At the MACE-MPA-0+D3(BJ) (machine-learned potential) level, In2Al2PBi3 (#25) shows an arithmetic mean of the Voigt and Reuss shear moduli of 14.06 GPa, an aggregate Young's modulus Y (VRH) of 38.52 GPa, a Poisson's ratio (Voigt–Reuss–Hill average) of 0.370, a v_L (polycrystal) of 3.291 km s⁻¹, a polycrystalline shear wave velocity of 1.496 km s⁻¹ and a Debye temperature derived from elastic moduli of 159.7 K.

At the DFT (LDA) level, InS (indium(II) sulfide) (#187) ((0001) plane strained biaxially by +3%) shows a volume of 25.8 Å³/atom. Measurements on unstrained InS (Pnnm) find a volume of 23.29 Å³/atom (diffraction).

According to PET-OMAD-S (machine-learned potential), SnGeSe2 (Pm) (+2.4% shear strain between [001] and [010]) has a strain energy of 0.533 meV per atom and a tangential stress of 0.276 GPa.

At the DFT-PBEsol level, CsAlO2 (Fd-3m) (-1% biaxial strain in the (001) plane) shows a calculated density of 4.794 g/cc, an average distance from each atom to its closest neighbor of 2.151 angstrom, a shortest Al–neighbor distance in the first coordination shell of 1.754 angstrom, a d_max from Al to its first coordination shell of 1.754 angstrom and an ε_⊥ (normal to the (001) plane) of 1.322 %.

According to DFT-PBEsol, NaAgClBr (#160) ((0001) plane strained biaxially by +2%) has a calculated energy gap of 2.03 eV.

At the rVV10 level, PbAs2Se2Te2 (#166) shows a min. optical phonon freq. at Γ (imag. as negative) of 33.37 1/cm.

According to DFT-PBE, tetragonal sodium aluminium hydride (-4.5% biaxial (001) strain at constant perpendicular cell length) has a calculated lowest direct band-gap energy E_dir of 4.719 eV.

According to SevenNet-0 (machine-learned potential), LiTaO3 (Pnma) has a volume of 10.9 Å³/atom. In the lab, LiTaO3 (R3c) shows a volume of 10.56 Å³/atom (diffraction).

At the DFT-HSE06 level, LaYO3 (lanthanum yttriate) (#156) shows a calculated energy gap of 5.55 eV.

According to PET-OMat-S (machine-learned potential), Ta6NiZn (#200) has an arithmetic mean of the Voigt and Reuss shear moduli of 81.34 GPa, an aggregate Young's modulus Y (VRH) of 211.9 GPa, an elastic stiffness coefficient c11 of 359.3 GPa, an elastic stiffness coefficient c12 of 88.43 GPa and an elastic stiffness coefficient c44 of 57.08 GPa.

At the DFT-r2SCAN level, SrSnN2 (#129) (pressurized to 20 GPa) shows an effective mass of electrons of 0.37 m_0.

According to DFT-PBE, NbTi3O8 (C222) (+1.5% shear strain between [100] and [010]) has an average distance from each atom to its closest neighbor of 1.967 angstrom, a shortest Ti–neighbor distance in the first coordination shell of 1.944 angstrom and a d_max from Ti to its first coordination shell of 2.018 angstrom.